ordered In<sub>0.5</sub>Al<sub>0.5</sub>As<sub>0.5</sub>Sb<sub>0.5</sub>(11-20) (R3m, No. 160), 8.8 Å thick film by PBE => electron affinity 4.02 eV
MnP-type SnPd(010), 7.9 Å thick film by r²SCAN => density of states within about 0.2 eV of the Fermi level 0.390 states/eV per atom
C15 Al<sub>2</sub>Sc, Ti incorporated on the Sc sublattice (TiSc), 1-in-8 replacement by r²SCAN => substitution energy 0.58 eV
Zn<sub>2</sub>CdO<sub>3</sub>(010) (Imm2, No. 44), 10.0 Å thick film by PBEsol => ionization energy 6.17 eV
PtTiSe<sub>4</sub> (P-3m1, No. 164), As incorporated on the Se sublattice (AsSe) (next to 3 Ti), 1-in-16 replacement by PBE+D3(BJ) => lattice constant a 3.637 Å, lattice constant c 10.73 Å, mean distance from the doped site to its 3 nearest neighbours 2.569 Å, change in volume per atom -0.910 %
ordered ZnS<sub>0.4</sub>Se<sub>0.4</sub>Te<sub>0.2</sub>(100) (Imm2, No. 44), 6.0 Å thick film by PBE => calculated band gap 1.82 eV
ordered Sn<sub>0.6</sub>Ge<sub>0.4</sub>(100) (P4/mbm, No. 127), 4.0 Å thick film by PET-MAD-S 1.6 (machine-learned potential) => surface energy 0.33 J/m2
orthorhombic GeS (Pnma), sheet, 1 layer by GLLB-SC => calculated smallest direct gap 3.030 eV; vs observed: bulk GeS (Pnma): smallest direct gap 1.6 eV (single crystal, room-temperature absorption)
TaNbTe8 (P422) by HSE06 (remark: doubtful: it includes the strain energy of another functional's geometry) => energy of mixing from NbTe4 and TaTe4 in the P4/mcc structure -3.274 meV/atom
TiGeO4 (I41/a), neutral Ti-on-Ge antisite, 24-atom cell by HSE06 => calculated widest gap near the Fermi level 4.291 eV, calculated gap between filled and empty levels 4.291 eV
CdCl2 (R-3m), sheet, 3 layers by rVV10 => electron affinity 4.74 eV
titanium, thin (10-10)-oriented layer, ~13 Å thick by r²SCAN => work function 3.50 eV
InScYN<sub>3</sub>(010) (Imm2, No. 44), 4.7 Å thick film by r²SCAN => electron affinity 2.14 eV
PbSn<sub>2</sub>Co<sub>3</sub>Th<sub>3</sub> (Amm2, No. 38) by AM05 (remark: doubtful: it includes the strain energy of another functional's geometry) => energy of mixing from ThCoSn and ThCoPb in the P-62m structure -2.568 meV/atom
ordered HgS<sub>0.2</sub>Te<sub>0.8</sub> (Imm2, No. 44) by PET-OMAD-S (machine-learned potential) => bulk modulus 42 GPa
SnPbSeTe (R3m, No. 160) by PBE => lattice constant a 4.454 Å, lattice constant c 21.92 Å, density 7.043 g/cm³, mean distance to the nearest neighbour 3.090 Å, shortest distance between two atoms 3.056 Å
gold, thin (111)-oriented layer, ca. 9 Å thick, outermost gold exchanged for molybdenum by revPBE (remark: doubtful) => density of states within about 0.2 eV of the Fermi level 0.768 states/eV per atom
NaBiSe2 (Fd-3m), (001) surface, 6.0 Å film by HSE06@PBE => electron affinity 3.03 eV
InGa5Te6 (Cm), sheet, 2 layers by r2SCAN+D3(BJ) => mean distance to the nearest neighbour 2.576 Å, height between the outermost atoms 13.32 Å, mean spacing of the layers 7.749 Å
PbPd<sub>2</sub>Y<sub>2</sub>(100) (P4/mbm, No. 127), 11.6 Å thick film by PET-OMat-S (machine-learned potential) => surface energy 0.98 J/m2
ordered Sn<sub>0.1</sub>Si<sub>0.4</sub>Ge<sub>0.5</sub> (I-4m2, No. 119), neutral Ge vacancy (VGe) (site 1 of 3), 30-atom supercell, elemental reference states by r²SCAN => formation energy 1.50 eV
MoPt2-type Pt<sub>2</sub>V(010), 9.6 Å thick film by r²SCAN (remark: doubtful: it includes the strain energy of another functional's geometry) => surface energy 2.92 J/m2
ordered HfTe<sub>0.25</sub>Se<sub>1.5</sub>S<sub>0.25</sub> (P3m1, No. 156) by rev-vdW-DF2 => mean electron effective mass 0.50 m_e
InAlTe3 (R-3), (0001) surface, 6.5 Å film by PBE+D3(BJ) => ionization energy 5.11 eV